MnPd5Bi (P4/mmm), spins parallel | DFT-r2SCAN | volume per atom 17.3 Å³ per atom
orthorhombic Mg2Zn3Te5 (Imm2) | DFT-HSE06 | volume per atom 30.8 Å³ per atom
cubic Ti6Cd2C (Fm-3m) | DFT-PBEsol | volume per atom 15.8 Å³ per atom
trigonal Th2ZrO6 (P-3m1) | MACE-MPA-0 (machine-learned potential) | volume per atom 13.7 Å³ per atom
orthorhombic CuHS (Aem2) | r2SCAN+D3(BJ) | volume per atom 15.0 Å³ per atom
tetragonal In3Sb2As (I4/mmm) | DFT-r2SCAN | volume per atom 26.6 Å³ per atom
tetragonal Ta8Hg (I4/mmm), +0.8% uniaxial strain along [110] | DFT-r2SCAN | volume per atom 18.3 Å³ per atom
Rb2CuVCl6 (P-3m1) | DFT-r2SCAN | volume per atom 25.1 Å³ per atom
VPd3 (Fmmm) | DFT-PBEsol | volume per atom 14.0 Å³ per atom [expt.: VPd3 (I4/mmm): volume = 14.34 Å³/atom (diffraction)]
hexagonal RbKNaSb (P6_3mc) | DFT (LDA) | volume per atom 36.1 Å³ per atom
trigonal InAl2 (P-3m1) | DFT-PBEsol | volume per atom 19.5 Å³ per atom
CaPdSn2 (Cmcm), at 4 GPa | PET-OMat-S (machine-learned potential) | volume per atom 22.4 Å³ per atom
hexagonal YRu3B2 (P6/mmm) | r2SCAN+SOC | volume per atom 13.1 Å³ per atom [expt.: volume = 13.13 Å³/atom (diffraction)]
rhombohedral barium hexafluoridorhodate(IV) (R-3m) | SevenNet-0 (machine-learned potential) | volume per atom 15.2 Å³ per atom
AgScSeTe (R3m) | PET-OMat-S+D3(BJ) (machine-learned potential) | volume per atom 24.5 Å³ per atom
tetragonal LiSr4TaNb2O12 (I4/mmm) | DFT-HSE06 | volume per atom 13.0 Å³ per atom
hexagonal aluminium diboride (P6/mmm) | DFT-PBEsol | volume per atom 8.5 Å³ per atom
hexagonal GaBN2 (P-6m2), at 2 GPa | r2SCAN+D3(BJ) | volume per atom 11.9 Å³ per atom
tetragonal Au4CuSn4 (I-42m) | HSEsol | volume per atom 21.3 Å³ per atom
Nb2CrRu (Fm-3m) | DFT-r2SCAN | volume per atom 15.2 Å³ per atom
Ga2B2N3As (P3m1), at 6 GPa | rev-vdW-DF2 | volume per atom 11.2 Å³ per atom
hafnon (hafnium(IV) silicate), -0.5% uniaxial strain along [001] | AM05 | volume per atom 10.7 Å³ per atom [expt.: unstrained HfSiO4 (I41/amd): volume = 10.73 Å³/atom (diffraction)]
C28H20F4N6 (P21/m), at 1.5 GPa | HSE06+D3(BJ) (remark: doubtful: the cell isn't fully relaxed) | volume per atom 9.1 Å³ per atom [expt.: C28H20F4N6 (P21/m) at ambient pressure: volume = 10.41 Å³/atom (300 K, diffraction)]
rhombohedral Sr2TiBiS6 (R-3) | DFT-PBEsol | volume per atom 23.8 Å³ per atom